crystal, space group, case, functional, result, experimental value
Mg2SnSe4, Pnma, -, a fit to the RPA's screening (on r2SCAN's bands), inverse range of the screening 1.18 Å⁻¹, -
FeCuAl, P4/nmm, compare: mixture, LDA, volume in LDA 11.43 Å³ per atom; formation energy in LDA -0.194 eV per atom; largest moment on an atom in LDA 1.62 μB, -
delta-MoN, P6_3mc, -, r²SCAN, formation energy -0.51 eV per atom, MoN (phase not stated): formation enthalpy -70 kJ/mol
ZrTeS, P21/m, -, r2SCAN+rVV10, shear modulus 18 GPa; Young's modulus 43 GPa, -
Mo3MnB4, Pmm2, (001) surface, r²SCAN, surface energy 2.75 J/m², -
Ho2NiIn(170) slab, Cmcm, non-spin-polarized, r²SCAN, surface energy 1.17 J/m², -
Sc2NH, P3m1, -, PBEsol, formation energy -1.29 eV per atom, -
CaMgGe(001) slab, Pnma, -, r²SCAN, surface energy 0.90 J/m², -
Gd2W4O15, P-1, -, r²SCAN, volume 15.3 Å³ per atom, -
CaAg2Al3, P6/mmm, "neutral point defect V_Ca, Ca-rich limit", r²SCAN, formation energy 3.13 eV, -
Li2O, Fm-3m, -, r²SCAN, density 2.06 g/cm³; energy above competing phases -734 meV/atom; cohesive energy 3.97 eV/atom, "density 2013 kg/m³ (298 K), cohesive energy 4.01 eV per atom (heats of formation)"
Zn4TeSe3, I-42m, -, r2SCAN+rVV10, magnetic moment 0.00 μB per atom, -
Mg2GaCr3S8, R-3m, -, HSE06, theoretical band gap 2.37 eV, -
LaInO, P4/nmm, -, r2SCAN+rVV10, volume 24.4 Å³ per atom, -
BiZn2VO6, P-1, -, HSE06, theoretical least direct gap 4.08 eV; theoretical band gap with spin-orbit coupling 3.99 eV, "band gap 2.4 eV (powder, diffuse reflectance)"
SrCaInN, Cmcm, -, r²SCAN, volume 24.4 Å³ per atom, -
ThTa2O7, Cmcm, -, r²SCAN, volume 12.1 Å³ per atom, -
orthorhombic GdMnO3, -, -, r2SCAN+U, volume 11.7 Å³ per atom, volume 11.59 Å³/atom (diffraction)
Zn2BeO3(010) slab, Cmc2_1, -, r2SCAN+rVV10, surface energy 1.42 J/m², -
orthorhombic Y2W3O12, Pbcn, -, r2SCAN+U, density 4.26 g/cm³; energy above competing phases 20 meV/atom, density 4.4 g/cm³
TaIrSi, Pnma, -, r2SCAN+rVV10, density 15.24 g/cm³; energy above competing phases -173 meV/atom; cohesive energy 7.80 eV/atom; states at Fermi level 0.17 per eV per atom, -
CuCdAlTe3, Cc, (22-1) surface, r²SCAN, surface energy 0.40 J/m², -
MgZrN2, I4_1/amd, -, r²SCAN, bulk modulus 198 GPa, -
MgPd3, I4/mmm, -, BEEF-vdW, magnetic moment 0.00 μB per atom, -
Li2NiSi, F-43m, (111) surface, the study of adsorption in BEEF-vdW (on RPBE's structures), spread of the adsorption energy of H over BEEF-vdW's ensemble 0.08 eV; spread of the adsorption energy of CO over BEEF-vdW's ensemble 0.13 eV; spread of the adsorption energy of H less that of CO over BEEF-vdW's ensemble 0.11 eV, -
HfZrN, Pmn21, (012) surface, r²SCAN, surface energy 2.08 J/m², -
Cd4BeTe5, I-4, -, evGW0 from r2SCAN, least direct gap by evGW0 2.27 eV, -
Zr6Ni2N, C2/m, -, r²SCAN, magnetic moment 0.00 μB per atom, -
Hf4CN, I41md, -, r²SCAN, magnetic moment 0.00 μB per atom, -
LiCuIn2S4, I-4, -, HSE06, theoretical least direct gap 2.00 eV; theoretical band gap with spin-orbit coupling 1.99 eV, -
MgCd7Te8, F-43m, -, HSE06, theoretical band gap 1.76 eV, -
Rb2CuTaS4(001) slab, Fddd, -, r2SCAN+rVV10, surface energy 0.20 J/m², -